LDA predicts that LuCu3(BO3)2 (R-3, rhombohedral) (compare: mixture) has a volume V calculated within the local density approximation (LDA) of 10.47 Å³ per atom and a LDA formation energy of -2.028 eV atom⁻¹.
r²SCAN+rVV10 predicts that SnNbSe2 (P-6m2, hexagonal) has a heat of formation of -0.70 eV atom⁻¹.
r²SCAN+rVV10, fully quasi-harmonic gives Na2ZnSnS4 (I-42m, tetragonal) a direction-averaged CLTE at 300 K (full QHA with r2SCAN) of 38.1 ppm/K.
r2SCAN gives Li3YBi2 (P-3m1, trigonal) a heat of formation of -0.81 eV atom⁻¹.
r²SCAN+rVV10 gives MgIn2Se4 (P21/m, monoclinic) a crystal density of 4.93 g cm⁻³, an E_compound − E_competing phases of 26 meV per atom and a cohesive energy per atom of 3.45 eV atom⁻¹.
r2SCAN gives CdP4 (P21/c, monoclinic) a cell volume per atom of 20.7 Å³ per atom. Experimentally, CdP4 (P21/c) has a volume of 20.67 Å³/atom (diffraction).
r2SCAN predicts that KNaBe2Sb2 (P-6m2, hexagonal) has a crystal density of 3.49 g cm⁻³, an E_compound − E_competing phases of 30 meV per atom and a cohesive energy per atom of 2.75 eV atom⁻¹.
PBEsol, for the best-conducting or the mean polarisation gives KIr2P2 (I4/mmm, tetragonal) (wavelength: 633, thickness: 10) a ħω_p of the lowest plasmon (most conductive polarisation or polarisation average) of 0.95 eV.